Simulation summary

ordered Ta$_{0.5}$Nb$_{0.5}$B in Amm2 by DFT-PBEsol (remark: without LO-TO splitting) → highest-frequency Γ mode without LO–TO splitting 617 1/cm
ordered Ga$_{0.5}$Al$_{0.5}$BN$_{2}$ in P3m1 by MACE-MPA-0 (machine-learned potential) → volume 8 Å^3/atom
Nb$_{2}$Zr in P$\bar{6}$m2 by optB88-vdW → electronic density of states near the Fermi level (within about 0.4 eV) 1.258 states/eV per atom
Al$_{2}$BInSb$_{4}$ in R3m, (11$\bar{2}$0) face, t$_{film}$ = 6.3 Å by DFT-r2SCAN → work function 4.6 eV
CoNiPt$_{2}$Si$_{2}$ in R3m, (11$\bar{2}$0) face, t$_{film}$ = 7.7 Å by DFT-PBEsol → γ$_{surf}$ 2.2 J/m²
orthorhombic MgSiN2 in Pna21, neutral Mg vacancy, 32-atom cell, from the pure elements by DFT-PBEsol → energy of formation 6.4 eV
ordered In$_{0.25}$Ga$_{0.75}$N in P3m1, substitutional Mn on the Ga site ($\mathrm{Mn_{Ga}}$) (site 2 of 3), doped with 16.7% manganese by DFT-PBEsol → length of lattice vector a 3.265 Å, c 10.68 Å, mean dopant–neighbour distance over the 4 closest atoms 1.958 Å
GaInO$_{4}$Zn in R3m, (11$\bar{2}$0) face, t$_{film}$ = 5.0 Å by DFT-PBEsol (remark: doubtful: the cells may differ in a second way, such as a distortion that only some of them made, so their differences needn't come from the stated change) → γ$_{surf}$ 1.2 J/m²
Ag$_{3}$Cd in P6$_{3}$/mmc, (0001) face, t$_{film}$ = 4.8 Å by DFT-PBEsol → mean distance to the closest neighbouring atom 2.882 Å, film thickness (nucleus to nucleus) 2.549 Å, minimum interatomic distance 2.877 Å
ordered Hf$_{0.25}$Ti$_{0.75}$O$_{2}$ in Cmmm, substitutional vanadium on the Ti site (site 1 of 2), sublattice concentration 1/6 by WC → substitution energy 2.4 eV
ordered LiZnAs$_{0.25}$P$_{0.75}$ in P$\bar{4}$3m by DFT (LDA) → formation enthalpy -0.5 eV atom⁻¹
ilmenite NaNbO$_{3}$, (10$\bar{1}$1) face, t$_{film}$ = 4.5 Å by DFT-PBE → γ$_{surf}$ 0.5 J/m²
P in Cmce by PBE+D3(BJ) → length of lattice vector a 3.323 Å, lattice constant b 10.20 Å, c 4.164 Å; vs measured: a = 3.314, b = 10.48, c = 4.375 Å (A17 orthorhombic, 300 K, high-pressure powder XRD, on the paper's own axes)
delta′-NNb in P6$_{3}$/mmc, (10$\bar{1}$0) face, t$_{film}$ = 7.7 Å by DFT-PBEsol → work function 3.7 eV; vs measured: NNb (phase not stated): work function 3.92 eV
cubic AsB in F$\bar{4}$3m, (110) face, t$_{film}$ = 20.4 Å by PBE+rVV10L (remark: doubtful: it includes the strain energy of another functional's geometry) → γ$_{surf}$ 1.7 J/m²
ordered GaTe$_{0.5}$Se$_{0.5}$ in P6$_{3}$mc by DFT (LDA) → formation enthalpy -0.4 eV atom⁻¹